compound	symmetry	case	method	result	measured
Ba$_2$Cu$_2$BiAs	P$\bar{6}$m2	ordering with P$\bar{6}$m2 symmetry, 50% of pairs unlike	LDA	near-Fermi-level density of states (DOS, window half-width ≈ 0.4 eV) 0.209 states/eV per atom	-
α-cobalt metal	P6$_3$/mmc	under uniaxial strain of -0.8% in the [1$\bar{1}$00] direction	HISS	near-Fermi-level density of states (DOS, window half-width ≈ 0.2 eV) 0.460 states/eV per atom; spin polarization near the Fermi level -55.49 %; largest single-site spin moment (m$_{max}$) 2.086 Bohr magnetons	unstrained Co (P63/mmc): ordered moment 1.71 μB (powder, for Co)
GePb8C	R3m	-	PBEsol	volume 34.2 Å^3/atom	-
C$_5$FeO$_5$	C2/c	at 0.5 GPa	HSE06+D3	a 11.54 Å; unit cell dimension b 6.650 Å; lattice parameter c 9.132 Å; ρ 1.956 g cm⁻³; average nearest-neighbor distance 1.202 Å; shortest bond length from C to its first coordination sphere 1.141 Å	C5FeO5 (C2/c): a = 11.71, b = 6.8, c = 9.28 Å (X-ray diffraction, on the paper's own axes)